Computed values

LDA run on Ga5AlP4As2 in P3m1 finished: volume = 20.8 Å³ per atom
GGA-PBEsol run on PbFBr in P4/nmm finished: volume = 21.7 Å³ per atom [experiment: volume 22.10 Å³/atom (diffraction)]
r²SCAN+rVV10 run on Zr5TiN6 in P-3m1 finished: volume = 11.6 Å³ per atom
LDA run on iridium (Ir), under uniaxial strain of -2.25% in the [111] direction, other dimensions fixed finished: resistivity times mean free path, ρλ (in the basal plane) = 3.564 10⁻¹⁶ Ω m², resistivity times mean free path, ρλ (along c) = 3.766 10⁻¹⁶ Ω m², energy relative to the unstrained cell = 18.35 meV/atom, uniaxial stress, positive in tension = -19.13 GPa
r²SCAN+SOC run on Y2Rh3Zn in R-3m finished: density of states within about 0.2 eV of the Fermi level = 0.562 states/eV per atom
HSE run on Sr2MgSe3 in P-3m1, lattice fixed to that of Sr2MgS3 finished: theoretical smallest direct gap = 3.695 eV
EAM (force field) run on Ag5Pd in R32 finished: lowest optical phonon at the zone centre (negative if imaginary) = 69.01 cm⁻¹
HSE run on BaSrInAsO6 in F-43m finished: formation energy = -2.14 eV per atom
rMS-RPBEl run on Ga4AlSb4As in Imm2 (remark: doubtful: the gap is so narrow that the bands may be inverted) finished: hole mass (harmonic mean over directions) = 0.059 m_e
MACE-MPA-0 (machine-learned potential) run on Be2CdZnO4 in P3m1 (remark: without LO-TO splitting) finished: highest zone-center phonon frequency = 889 cm⁻¹
SCAN run on BaLaPd2As2 in P-3m1 (remark: doubtful: it includes the strain energy of another functional's geometry) finished: formation energy = -1.27 eV per atom
PET-MAD-S 1.6 (machine-learned potential) run on Hf2Si in I4/mcm, +2% uniaxial strain along [110] finished: energy relative to the unstrained cell = 4.456 meV/atom, uniaxial stress, positive in tension = 3.874 GPa